Calculated properties

When CaZnO2 in Pmmn (+2.4% biaxial strain in the (001) plane) is calculated with mBJ (remark: doubtful), the hole effective mass (harmonic mean over directions) is 1.032 m0.
We ran TM on Fe6Ga2N in P4/mmm (+2.4% biaxial strain in the (001) plane, other dimensions held) and found that its net magnetic moment μ is 1.32 μ_B/atom.
When ordered Ba₀.₅Sr₀.₅Ta₀.₅Nb₀.₅O₃ in F4̄3m is calculated with PBEsol, the bulk modulus is 192 GPa.
We ran r²SCAN+D3(BJ)-ATM on hexaiodobenzene (C₆I₆) (-1.5% (001) biaxial strain) and found that its volume is 25.1 A^3/atom. In the lab, unstrained C6I6 (P21/c) shows a volume of 25.07 Å³/atom (100 K, diffraction).
We ran SevenNet-0 (machine-learned potential) on Co₃IrSi₈ in Cmmm (remark: without LO-TO splitting) and found that its highest-frequency Γ mode without LO–TO splitting is 381 cm⁻¹.
When HgN₂ in C2/m (P = 1 GPa) is calculated with PBEsol, the volume is 20.9 A^3/atom.
When CuFeHf₄P₂ in Pm (under uniaxial strain of +2% in the [001] direction) is calculated with PET-OMat-S (machine-learned potential), the volume is 16.6 A^3/atom.
When ordered CdBe₂Se₁.₅S₁.₅ in P1 is calculated with PET-OMAD-S (machine-learned potential), the volume is 18.4 A^3/atom.
We ran PBEsol on CuPbSbTe₃ in P2₁/m and found that its volume is 29.0 A^3/atom.
When ZrK₂Cs₂Se₄ in C222 is calculated with HSE06, the volume is 50.9 A^3/atom.
When Pt₃ReO₆ in Cmmm (in the MnPt₃O₆ lattice) is calculated with HSE06, the density of electronic states g(E) within roughly 0.2 eV on either side of the Fermi level is 0.334 states/eV per atom.
When GaB₂NSb₂ in P3m1 is calculated with HSE06, the elastic stiffness coefficient c33 is 271.7 GPa, the elastic stiffness coefficient c44 is 64.64 GPa, the ν (Hill average) is 0.212, the longitudinal sound velocity v_l (polycrystalline) is 5.990 km/s, the speed of sound (shear waves, polycrystal) is 3.620 km/s and the θ_D from elastic constants is 472.5 K.
When Ga₃BN₂P₂ in P3m1 (P = 9 GPa) is calculated with LDA+SOC, the theoretical band gap is 0.00 eV.
We ran rev-vdW-DF2 on SbAs₃Se₆ in P2₁/m (under uniaxial strain of +0.8% in the [100] direction) and found that its average electron effective mass is 0.19 m0.
When MgMnTeO6 in P312 (at 2 GPa) is calculated with HSE06 (remark: not the ground state), the net magnetic moment μ is 0.33 μ_B/atom.
When Ga₂CS in P4̄m2 (in the Al₂CS lattice) is calculated with r²SCAN, the mean NN distance is 2.070 Å and the Ga-site bond length averaged over the 2 nearest neighbours is 1.980 Å.
We ran RS-DDH+SOC on C₂H₃As in Cmc2₁ and found that its theoretical E_g (direct) is 5.356 eV.
When TiYF₆ in Fm3̄m (+1% biaxial strain parallel to (110), zero out-of-plane strain) is calculated with WC, the density of electronic states g(E) within roughly 0.2 eV on either side of the Fermi level is 0.857 states/eV per atom, the spin polarization around the Fermi energy is 100 % and the largest local magnetic moment (spin contribution) is 0.888 μ_B.
We ran MACE-MPA-0 (machine-learned potential) on Ta5Ru in Cmmm and found that its formation energy from the elements is -0.18 eV/atom.
We ran HSE06 on Co₂Fe₂Mn₃ in R3m and found that its theoretical band gap is 0.00 eV.
When ScHgCsF₆ in P312 is calculated with PET-MAD-S 1.6 (machine-learned potential), the formation energy from the elements is -3.13 eV/atom.
We ran AM05 on Au₂ZrSc₃ in P4/mmm and found that its density of electronic states g(E) within roughly 0.2 eV on either side of the Fermi level is 0.924 states/eV per atom.
We ran r²SCAN on RbAu2PSe4 in I222 (+1.5% biaxial strain in the (001) plane) and found that its volume is 30.2 A^3/atom.
We ran PET-OMAD-S (machine-learned potential) on SrAlBi2 in P4/mmm and found that its elastic stiffness coefficient c44 is 23.67 GPa, its ν (Hill average) is 0.306, its longitudinal sound velocity v_l (polycrystalline) is 2.992 km/s, its speed of sound (shear waves, polycrystal) is 1.581 km/s and its θ_D from elastic constants is 172.8 K.